| crystal | symmetry | case | theory | remark | result | observed |
|---|---|---|---|---|---|---|
| RuPt | Pm-3m | using the RuAl cell parameters | r2SCAN+SOC | - | average DOS within approximately ±0.2 eV of the Fermi level 1.242 states/eV per atom; average Fermi velocity 4.166 10⁵ m/s | - |
| Ga3BP4 | R3m | - | HISS | - | calculated electronic band gap 2.0 eV | - |
| SrSnHgO2Cl2 | Cm | - | mBEEF | - | average volume per atom 23 Å^3/atom | - |
| Sr2Ir2AlSi | P4mm | (001) biaxial strain, ε = -1.5% | TM | - | average volume per atom 23 Å^3/atom | - |
| YScIn2N4 | P4mm | (001) biaxial strain, ε = -2% | HISS | without LO-TO splitting | highest optical phonon frequency at Γ 643 1/cm | - |
| Rb2GaScO4 | P2/m | - | GGA-PBEsol | - | bulk modulus B0 108 GPa | - |
| MgGeO3 ilmenite | - | +1% [0001] uniaxial strain | r²SCAN | - | strain-induced change in total energy 0.740 meV atom⁻¹; stress along the uniaxial loading direction (positive for tension) 2.809 GPa | - |
| Hg2MgSSe2 | P3m1 | - | HISS | - | average volume per atom 27 Å^3/atom | - |
| CdPb2I6 | C2/m | using the MgPb2I6 cell parameters | rVV10 | without LO-TO splitting | highest optical phonon frequency at Γ 116 1/cm | - |
| VRh3Ga2 | P4/mmm | - | HSEsol | without LO-TO splitting | highest optical phonon frequency at Γ 315 1/cm | - |
| CH5NO2 | Pc | at p = 2 GPa | HSE06+D3(BJ) | - | calculated electronic band gap 6.3 eV | - |
| ordered Mg0.2Hg0.8S | R3m | - | PET-OMAD-S (machine-learned potential) | - | min. optical phonon freq. at Γ (imag. as negative) 18.04 1/cm | - |
| CsTiO6Cl | P312 | - | GGA-PBEsol | - | calculated electronic band gap 1.2 eV | - |
| K6B2Sb2AsP | P1 | - | TASK | - | orientationally averaged effective hole mass (harmonic average) 1.415 m_0 | - |
| AuAlS2 | Pccm | - | PET-OMat-S+D3(BJ) (machine-learned potential) | - | min. optical phonon freq. at Γ (imag. as negative) 43.13 1/cm; lattice thermal conductivity (κxx + κyy + κzz)/3 at room temperature 7.268 W m-1 K-1; isotropic average of the lattice thermal conductivity tensor at room temperature in the absence of isotopic disorder 7.304 W m-1 K-1 | - |
| HfGe | P6_3/mmc | input structure: wurtzite (B4) | r2SCAN-L | - | average volume per atom 24 Å^3/atom | - |
| NbAs2 | C2/m | +1% biaxial strain in the (001) plane | r2SCANh+SOC | doubtful | calculated electronic band gap 0.2 eV | unstrained NbAs2 (C2/m): band gap = 0 eV (a metal, no gap) |
| MgBe3O4 | Cm | - | GGA-PBEsol | - | static k value 9 | - |
| Cu2TeCl6 | R-3 | - | rVV10 | - | second-order elastic constant C33 27.09 GPa; second-order elastic constant C44 4.85 GPa; Poisson's ratio νH in the Hill approximation 0.330 | - |
| Y2O3 | C2/m | - | r²SCAN | - | calculated electronic band gap 4.7 eV | Y2O3 (Ia-3): optical gap = 5.61 eV (polycrystal, Tauc analysis of the UV absorption edge) |
| Nb3Au2 | I4/mmm | (001) biaxial strain, ε = +1.2% | HSE | - | average DOS within approximately ±0.2 eV of the Fermi level 0.513 states/eV per atom; strain-induced change in total energy 4.731 meV atom⁻¹; ⟨σ∥⟩ (tension positive) 3.527 GPa | - |
| ZnSiS3 | R-3 | - | r2SCAN+D3(BJ) | - | E_form -0.7 eV atom⁻¹ | - |
| CdMg2S2O | Cm | - | HSE | - | calculated electronic band gap 1.7 eV | - |
| NiCuIn | Imma | - | GGA-PBEsol | - | longitudinal sound velocity vl (polycrystalline) 4.711 km s⁻¹; isotropic aggregate VS 2.492 km s⁻¹; Debye temperature derived from elastic moduli 327.9 K | - |
| Cd2Hg2ZnTe5 | R3m | - | HSE | - | calculated lowest direct bandgap 0.669 eV | - |
| LiBiTi2O6 | Pmm2 | - | TASK | doubtful | orientationally averaged effective hole mass (harmonic average) 2.246 m_0 | - |
| Y4GaN5 | C2/m | - | GGA-PBEsol | - | E_form -1.4 eV atom⁻¹ | - |
| Ta2PtAl3 | R-3m | - | EAM (force field) | doubtful: it relaxed to a cell whose proportions differ from the given one's by over 8% | average volume per atom 17 Å^3/atom | - |
| V2In | I4/mmm | - | HSE | - | average volume per atom 16 Å^3/atom | - |
| MgRhPdZn | F-43m | - | MACE-MPA-0 (machine-learned potential) | - | longitudinal sound velocity vl (polycrystalline) 4.834 km s⁻¹; isotropic aggregate VS 2.539 km s⁻¹; Debye temperature derived from elastic moduli 344.6 K | - |
| TaMo6 | R-3m | (0001) biaxial strain, ε = +2% | OFR2 | - | average volume per atom 16 Å^3/atom | - |
| Ca2Ti2SnSiO10 | C2 | - | PET-OMAD-S (machine-learned potential) | - | min. optical phonon freq. at Γ (imag. as negative) -129.8 1/cm | - |